ordered Ge0.625Si0.375 [R3m] | PBEsol | calculated largest energy gap near the Fermi level 0.498 eV | calculated gap between the highest occupied and lowest unoccupied levels 0.498 eV
NaHS [P21/m], neutral H interstitial, 36-atom cell | LAK | net μ_spin per cell 1 μB | maximum atom-resolved spin moment 0.309 μB
Al5GaN6 [R3], C_{N} (site 4 of 4), C doping level: 4.17% | optB88-vdW | net μ_spin per cell 1 μB | maximum atom-resolved spin moment 0.443 μB
BiSbTe3, sheet | SCAN | electron affinity χ 4.33 eV
SnGe [Pmma], (100) surface, 10.8 Å film, hydrogen-capped | LDA (remark: doubtful: it includes the strain energy of another functional's geometry) | E_surf with the bulk solid and H2 molecules as reference states 0.303 J m-2
AlCo2Fe [P4/mmm] | r2SCAN (remark: doubtful: the average over energy may be far from the value at the Fermi level itself, and can even change the other way) | density of states within about 0.4 eV of the Fermi energy 0.326 states/eV per atom | near-E_F spin polarization 15.18 %
CNZr2 [R-3m], Hf_{Zr}, Hf doping level: 7.14% | PBE | density of states within about 0.4 eV of the Fermi energy 0.253 states/eV per atom
monoclinic ZrO2 [P21/c], (010) surface, 5.2 Å film | PBE | specific surface energy 2.15 J m-2; vs measured: ZrO2 (monoclinic, P21/c): mean surface energy 2.9 J/m² (surface enthalpy, hydrated surface, averaged over facets, calorimetry on nanoparticles)
Rh | PW91 | cell volume per atom 14.2 Å³ per atom; vs measured: volume 13.75 Å³/atom (diffraction)
BaSrHfTiO6 [Pmm2] | PBEsol | Hill shear modulus 91.09 GPa | VRH-averaged elastic modulus E 227.8 GPa | max. Γ phonon freq. (computed cell) 788.4 cm-1 | VRH Poisson's ratio 0.251 | polycrystalline longitudinal sound velocity 6.315 km/s | polycrystalline shear wave velocity 3.642 km/s
GeSe, Al_{Ge} in a sheet, +0.75% in-plane biaxial strain, 1 in 16 substituted | LDA | cell parameter a 3.745 angstrom | lattice parameter b 10.16 angstrom | geometric thickness (center to center of the outermost atoms) 3.164 angstrom | avg. dopant–NN distance (3 neighbors) 2.444 angstrom | relative change in area per atom 0.000 %
CdZnTe2 [Cm], (010) surface, 6.6 Å film | PBEsol | calculated smallest direct gap 1.650 eV
Fe2Ni (0001) surface [P-3m1], t_film = 12.1 Å | LDA | magnetization M 2.00 Bohr magnetons per atom
MoNb2W2 [I4/mmm] | r2SCAN | density of states within about 0.4 eV of the Fermi energy 0.510 states/eV per atom
pyrite-type PdSe2 | PET-OMat-S (machine-learned potential) | formation energy -0.27 eV atom⁻¹
ordered Ta0.6Nb0.4 (001) surface [C2/m], t_film = 10.3 Å | r2SCAN+rVV10 (remark: doubtful: it includes the strain energy of another functional's geometry) | specific surface energy 2.74 J m-2
As2S3 [P21/c], 2D form, 2L | PBE+D3 | calculated bandgap 1.73 eV; vs measured: bulk As2S3 (monoclinic, P21/c): band gap 2.5 eV
Nb2O8RuV [Immm] | PBEsol (remark: doubtful) | formation energy -2.22 eV atom⁻¹
AgBiClP [R3m], 2D form, 2L | r2SCAN+D4 (remark: doubtful) | work function φ 3.43 eV
HgMgS5Zn3 [Cm] | HSE06 | calculated largest energy gap near the Fermi level 1.959 eV | calculated gap between the highest occupied and lowest unoccupied levels 1.959 eV
ZrSn4S8Se2 [P3m1] | PBE+D3(BJ) | cell parameter a 3.695 angstrom | lattice parameter c 29.16 angstrom
Cl2O16Pb6Ti3Zr3 [Cm], intermediate pair configuration | PBEsol | net μ_spin per cell 1.966 μB | maximum atom-resolved spin moment 0.525 μB | pairwise interaction energy ΔE_int (positive = repulsive) -0.976 eV
Ag2Cd (001) surface [Immm], t_film = 4.5 Å | optB88-vdW (remark: doubtful: it includes the strain energy of another functional's geometry) | specific surface energy 1.04 J m-2
marcasite-type NiSb2, neutral V_{Sb}, Ni-rich limit, 24-atom supercell | PBEsol | defect formation energy 1.72 eV